Calculated properties

formula & space group & case & theory & result & experiment \\
\hline
Cu2InAlSeS3 & P1 & (01-1) surface & r2SCAN & surface energy 0.52 J/m2 & - \\
FeCr2Se4 & C2/m & - & r2SCAN & net moment 0.00 μB/atom & - \\
(10-11) RbLi6NbO6 surface & R-3m & - & r2SCAN & surface energy 0.63 J/m2 & - \\
PrRe2Si2 & Imma & - & phonons alone in r2SCAN, at 300 K & mean free path of electrons at 300 K in r2SCAN 8.5 nm & - \\
HoNiCu4 & P-6m2 & - & PBEsol & volume 13.8 Å³/atom & - \\
Cs3MnH5 & I4/mcm & - & r2SCAN & density 3.49 g/cm³; energy above competing phases -28 meV/atom; cohesive energy 2.14 eV/atom & - \\
Co3N & P6322 & - & r2SCAN & density 8.19 g/cm³; energy above competing phases 174 meV/atom; cohesive energy 4.57 eV/atom; states at Fermi level 0.43 per eV per atom & Co3N (hexagonal close-packed): density 7.92 g/cm³ \\
zincblende MgTe & - & - & r2SCAN+rVV10 & calculated least direct gap 3.10 eV & band gap 3.6 eV \\
4H-GaSe & - & - & r2SCAN+rVV10 & density 5.03 g/cm³; energy above competing phases -90 meV/atom; cohesive energy 3.54 eV/atom & GaSe (phase not stated): density 5.03 g/cm³ (298 K) \\
Mg2Cu & Fddd & - & r2SCAN & density 3.50 g/cm³; energy above competing phases -32 meV/atom; cohesive energy 2.53 eV/atom; states at Fermi level 0.28 per eV per atom & - \\
L10 AgSbTe2 & - & - & r2SCAN+rVV10 & energy of formation -0.04 eV/atom & AgSbTe2 (Fm-3m): formation enthalpy -44.5 kJ/mol (298 K, EMF) \\
(110) Pd2InAl surface & Fm-3m & - & r2SCAN & work function 4.66 eV & - \\